Simulation summary

HSE06@PBE run on cubic cadmium sulfide (space group F-43m) finished: calculated energy band gap = 2.03 eV [measured: band gap = 2.4 eV (sphalerite)]
r²SCAN+rVV10+SOC run on WAlN2 (space group P3m1) finished: calculated energy band gap = 0.00 eV
r2SCAN run on chalcopyrite copper indium telluride finished: calculated energy band gap = 0.46 eV [measured: band gap = 0.95 eV]
HSE06 run on HfPdSi (space group F-43m) finished: calculated energy band gap = 0.99 eV
PBEsol run on Pb2STe (space group R-3m) finished: calculated energy band gap = 0.41 eV
GLLB-SC run on Ca2ZnN2 (space group I4/mmm) finished: calculated energy band gap = 2.37 eV [measured: band gap = 1.6 eV (crystalline Ca2ZnN2, powder)]
PBEsol run on YAlN2 (space group P3m1), -1% biaxial strain in the (0001) plane finished: calculated energy band gap = 1.74 eV
r²SCAN+SOC run on TiTaWC3 (space group I4mm) finished: calculated energy band gap = 0.00 eV
PBE run on Zn2C (space group Fm-3m) finished: calculated energy band gap = 0.00 eV
PBE run on L11 silver antimony telluride finished: calculated energy band gap = 0.00 eV [measured: AgSbTe2 (rocksalt, Fm-3m): band gap = 0.01 eV]
TASK run on m-zirconia finished: calculated energy band gap = 4.87 eV [measured: band gap = 5.5 eV]
LDA run on Nb2VN3 (space group P-6m2) finished: calculated energy band gap = 0.00 eV
HSE06@PBE run on K2HBr (space group P4/mmm) finished: calculated energy band gap = 4.21 eV
GW (G₀W₀@PBE) run on lead fluoride (space group Fm-3m) finished: calculated energy band gap = 6.23 eV [measured: band gap = 5.0 eV (cubic)]
PBE run on HfSiC2 (space group P3m1), on the lattice of TiSiC2 finished: calculated energy band gap = 1.06 eV
HSE06@PBE run on Al3BN4 (space group P63mc) finished: calculated energy band gap = 4.80 eV
PBE+D3 run on aluminum antimonide (space group F-43m), -1.5% uniaxial strain along [110] finished: calculated energy band gap = 1.12 eV [measured: unstrained AlSb (F-43m): band gap = 1.6 eV (300 K)]
HSE06 run on Zn2SeS (space group P-4m2) finished: calculated energy band gap = 2.83 eV
r2SCAN run on rhombohedral antimony (space group R-3m), +1% biaxial strain in the (10-10) plane finished: calculated energy band gap = 0.00 eV [measured: unstrained Sb (amorphous): band gap = 0.1 eV]
vdW-DF run on antifluorite sodium selenide, at 1 GPa finished: calculated energy band gap = 2.28 eV
GW (G₀W₀@PBEsol) run on zinc-blende GaP (space group F-43m) finished: calculated energy band gap = 2.18 eV [measured: band gap = 2.2 eV (surface-barrier photoresponse)]
HSE06@PBE run on NaTaN2 (space group R-3m), -2.4% biaxial strain in the (11-20) plane, other dimensions held finished: calculated energy band gap = 2.18 eV
PBEsol run on silver subfluoride (Ag2F) (space group P-3m1) finished: calculated energy band gap = 0.00 eV [measured: band gap = 0 eV (a metal, no gap)]
HSE06@PBE run on cubic perovskite cesium cadmium fluoride (space group Pm-3m), -1% biaxial strain in the (001) plane finished: calculated energy band gap = 5.24 eV